Calculated properties

r²SCAN+rVV10 run on CuScAsCl [R3m] finished: calculated band-gap energy = 0.00 eV
r²SCAN+D3(BJ) run on Sn2PbSi [R3m], -2% uniaxial strain along [0001] finished: calculated band-gap energy = 0.00 eV
MS2 run on SnGeO4 [Cmmm] finished: calculated band-gap energy = 0.95 eV
LAK run on Ru3RhAl4 [P4/mmm], P4/mmm order with 50% unlike pairs finished: calculated band-gap energy = 0.00 eV
DFT-PBE run on BAlN2 [P3m1] finished: calculated band-gap energy = 4.24 eV
DFT-PBE run on ordered Ge0.75Si0.25 [Cm] finished: calculated band-gap energy = 0.28 eV
r²SCAN+D3(BJ) run on cubic Si3N4, +0.75% biaxial strain in the (001) plane finished: calculated band-gap energy = 3.90 eV [experimental value: unstrained Si3N4 (Fd-3m): band gap = 5.05 eV]
DFT-r2SCAN run on ordered Ge0.5Si0.5S2 [I-4] finished: calculated band-gap energy = 2.79 eV